## NiAsO3 (P1, triclinic)
HSE06 hybrid DFT results
maximum absolute local magnetic moment on Ni (atomic-sphere integration): 1.72 μB

## hexagonal NiRbF3 (P63/mmc, hexagonal)
HSE06 hybrid DFT results
maximum absolute local magnetic moment on Ni (atomic-sphere integration): 1.76 μB

## IrY2PbO8 (Cmmm, orthorhombic)
HSE06 hybrid DFT results
maximum absolute local magnetic moment on Ir (atomic-sphere integration): 0.44 μB

## Na2MnGeCl6 (R3)
HSE06 hybrid DFT results
maximum absolute local magnetic moment on Mn (atomic-sphere integration): 4.47 μB

## MnSiB2O6 (R-3, rhombohedral)
HSE06 hybrid DFT results
maximum absolute local magnetic moment on Mn (atomic-sphere integration): 4.36 μB

## Mn3Cs4F10 (I4/mmm, tetragonal)
HSE06 hybrid DFT results
maximum absolute local magnetic moment on Mn (atomic-sphere integration): 4.31 μB

## SrLa4N5 (Immm)
HSE06 hybrid DFT results
maximum absolute local magnetic moment on N (atomic-sphere integration): 0.54 μB

## manganochromite (Cr2MnO4)
HSE06 hybrid DFT results
maximum absolute local magnetic moment on Mn (atomic-sphere integration): 4.04 μB
maximum absolute local magnetic moment on Cr (atomic-sphere integration): 2.46 μB

## UErCa2O6 (R3, rhombohedral)
HSE06 hybrid DFT results
remark: 4f moments left out
maximum absolute local magnetic moment on U (atomic-sphere integration): 0.88 μB

## Fe3B7O13Cl (R3c)
HSE06 hybrid DFT results
maximum absolute local magnetic moment on Fe (atomic-sphere integration): 3.42 μB

## C16H7CuN9 (P-1)
HSE06 hybrid DFT results
maximum absolute local magnetic moment on Cu (atomic-sphere integration): 0.75 μB

## SrCaF5 (P4/mmm)
HSE06 hybrid DFT results
maximum absolute local magnetic moment on F (atomic-sphere integration): 0.75 μB

## CoBi2O6 (P42/mnm, tetragonal)
HSE06 hybrid DFT results
maximum absolute local magnetic moment on Co (atomic-sphere integration): 2.63 μB

## OsPaCsO6 (Imma, orthorhombic)
HSE06 hybrid DFT results
maximum absolute local magnetic moment on Os (atomic-sphere integration): 0.73 μB

## MnNa4O4 (P-1, triclinic)
HSE06 hybrid DFT results
maximum absolute local magnetic moment on Mn (atomic-sphere integration): 2.38 μB

## α-VO5S
HSE06 hybrid DFT results
maximum absolute local magnetic moment on V (atomic-sphere integration): 0.73 μB
maximum absolute local magnetic moment on O (atomic-sphere integration): 0.12 μB

## MoWZn2O6 (P21/c, monoclinic)
HSE06 hybrid DFT results
maximum absolute local magnetic moment on Mo (atomic-sphere integration): 1.71 μB
maximum absolute local magnetic moment on W (atomic-sphere integration): 0.49 μB

## NbV5P6O24 (P1, triclinic)
HSE06 hybrid DFT results
maximum absolute local magnetic moment on V (atomic-sphere integration): 2.32 μB

## TiCrF6 (I4/mmm, tetragonal)
HSE06 hybrid DFT results
maximum absolute local magnetic moment on Cr (atomic-sphere integration): 3.14 μB

## AuSe6Br2 (P-1, triclinic)
HSE06 hybrid DFT results
maximum absolute local magnetic moment on Au (atomic-sphere integration): 0.32 μB
maximum absolute local magnetic moment on Br (atomic-sphere integration): 0.13 μB

## MgCm2VO6 (C2/m)
HSE06 hybrid DFT results
largest absolute value of the integrated magnetization in a Cm atomic sphere: 6.44 μB
maximum absolute local magnetic moment on V (atomic-sphere integration): 0.78 μB

## CuSeO3 (C2/m, monoclinic)
HSE06 hybrid DFT results
maximum absolute local magnetic moment on Cu (atomic-sphere integration): 0.75 μB
expt.: CuSeO3 (P21/c): ordered moment 0.73 μB (for Cu, the larger of two copper sites' moments, at 1.5 K, by neutron diffraction, on a powder and a single crystal)

## C7H7CuNO6 (C2/c)
HSE06 hybrid DFT results
maximum absolute local magnetic moment on Cu (atomic-sphere integration): 0.78 μB

## LiCaTiF6 (Cc)
HSE06 hybrid DFT results
maximum absolute local magnetic moment on Ti (atomic-sphere integration): 0.71 μB